Calculated properties

| formula | space group | system | lab value | functional | remark | result |
|---|---|---|---|---|---|---|
| tetragonal PbTiO3 | P4mm | - | - | DD-RSH-CAM | - | theoretical band-gap energy 3.84 eV |
| SrCaBiI | R3m | - | - | PET-OMAD-S (machine-learned potential) | - | formation energy -1.27 eV atom⁻¹ |
| β-Y2NCl3 | C2/m | - | - | MS1 | - | formation energy -2.28 eV atom⁻¹ |
| intermetallic Y3PdHg2 | P-3m1, no. 164 | - | - | DFT (PBEsol) | - | theoretical band-gap energy 0.00 eV |
| Mn2CoAl | F-43m | - | saturation moment per atom 0.5 μB (polycrystal, 5 K, SQUID magnetometry) | hybrid DFT (HSE06) | doubtful: the run may have ended in a false, metastable or unconverged electronic or spin state | magnetic moment per atom 2.13 μ_B/atom |
| rhombohedral BiBa2SbO6 | - | - | - | rev-vdW-DF2 | doubtful: it includes the strain energy of another functional's geometry | formation energy -2.27 eV atom⁻¹ |
| ordered TaW0.5Mo0.5P2 | P-6m2, no. 187 | - | - | vdW-DF2 | - | formation energy -0.47 eV atom⁻¹ |
| NaIO3 | P6_3, no. 173 | - | - | DFT (PBEsol) | without LO-TO splitting | highest phonon wavenumber at q = 0 (without LO–TO splitting) 793 cm^-1 |
| FrK2TaO4 | I-42m | - | - | hybrid DFT (HSE06) | - | theoretical minimum direct band gap 4.961 eV |
| magnesium hafnium nitride (MgHfN2) | R-3m, no. 166 | ε_[0001] = -1.5%, uniaxial | - | DFT (PBEsol) | - | theoretical band-gap energy 1.22 eV |
| strontium calcium silver nitride (SrCa2AgN) | P4/mmm, no. 123 | - | - | DFT (LDA) | doubtful: it includes the strain energy of another functional's geometry | formation energy -0.63 eV atom⁻¹ |
| MgSc2Ga | P4/mmm | - | - | PET-OMat-S (machine-learned potential) | doubtful: it relaxed to a cell whose proportions differ from the given one's by over 8%; without LO-TO splitting | highest phonon wavenumber at q = 0 (without LO–TO splitting) 302 cm^-1 |
| strontium manganese tungsten oxide (Sr2MnWO6) | I4/m, no. 87 | - | Sr2MnWO6 (P21/c): ordered moment 4.54 μB (for Mn, 2.4 K, neutron powder diffraction) | DFT (PBEsol) | not the ground state | C11 122.9 GPa; C12 -33.74 GPa; C13 61.36 GPa; C33 165.8 GPa; C44 -1.54 GPa; largest local magnetic moment (spin contribution) 3.730 Bohr magnetons |
| vanadium nitride (V4N3) | I4/mmm, no. 139 | - | - | DFT (r2SCAN) | - | density of states N(E) averaged over approximately EF ± 0.2 eV 0.573 states/eV per atom |
| magnesium platinum carbide (Mg2Pt6C) | Fm-3m, no. 225 | - | - | DFT (r2SCAN) | - | V/N 14.6 Å3/atom |
| BaSrCl4 | P4/mmm | 1 + 1 superlattice | - | DFT (LDA) | - | V/N 28.4 Å3/atom |
| cadmium tin sulfide (CdSn3S4) | P4/mmm, no. 123 | - | - | AM05 | - | theoretical band-gap energy 0.00 eV |
| Zn3S2Te | P3m1 | -0.5% biaxial strain in the (0001) plane | - | hybrid DFT (HSE06) | - | theoretical minimum direct band gap 1.243 eV |
| Nb3Se2Te4 | P3m1, no. 156 | under an applied pressure of 1 GPa | - | r²SCAN+rVV10 | - | theoretical band-gap energy 0.00 eV |
| SiGe4C | P3m1, no. 156 | ε_[1-100] = +2.25%, uniaxial | - | GFN1-xTB (tight binding) | - | frequency of the lowest Γ-point optical mode (negative values denote imaginary frequencies) 48.64 cm^-1 |
| silver zinc vanadium oxide (AgZnVO4) | I-4, no. 82 | +1.6% (100) biaxial strain | - | SevenNet-0 (machine-learned potential) | - | V/N 16.2 Å3/atom |
| TiCr5 | C2/m | on the lattice of TiV5 | - | MACE-MPA-0 (machine-learned potential) | - | frequency of the lowest Γ-point optical mode (negative values denote imaginary frequencies) 164.6 cm^-1 |
| AgFr2AsCl6 | Fm-3m, no. 225 | +2.4% (001) biaxial strain | - | PBEsol+SOC | - | theoretical band-gap energy 0.92 eV |
| intermetallic MnCu2Ga | Fm-3m, no. 225 | - | - | RPA@PBEsol | doubtful: it includes the strain energy of another functional's geometry | formation energy -0.13 eV atom⁻¹ |
| manganese platinum bromide (MnPtBr6) | R-3, no. 148 | - | - | hybrid DFT (HSE06) | doubtful: two programs disagree under PBEsol | largest local magnetic moment (spin contribution) 4.654 Bohr magnetons |
| intermetallic HfIr2Ga | I4/mmm, no. 139 | (001)-plane biaxial strain: -2.4%, cell clamped out of plane | - | HSE03+SOC | - | density of states N(E) averaged over approximately EF ± 0.2 eV 0.203 states/eV per atom; avg. Fermi velocity vF 9.556 10⁵ m/s; strain energy 30.90 meV per atom; mean biaxial stress (tension positive) -14.07 GPa |
| Cu2InAlOSe3 | P1 | - | - | DFT (PBEsol) | without LO-TO splitting | highest phonon wavenumber at q = 0 (without LO–TO splitting) 642 cm^-1 |
| In2Al4P3As3 | P3m1 | -1% biaxial strain in the (0001) plane | - | PBE0 | - | theoretical band-gap energy 2.00 eV |
| ordered K2S0.5Se0.5 | R-3m, no. 166 | - | - | DFT (LDA) | - | average electron effective mass 0.32 m₀ |
| BiSb3SeTe5 | Pm, no. 6 | - | - | rVV10 | - | frequency of the lowest Γ-point optical mode (negative values denote imaginary frequencies) 36.98 cm^-1 |
| MgCd3SeTe3 | Amm2 | - | - | DFT (PBEsol) | - | V/N 32.4 Å3/atom |
| SiGeBi2Se6 | P31m | - | - | optPBE-vdW | - | V/N 29.3 Å3/atom |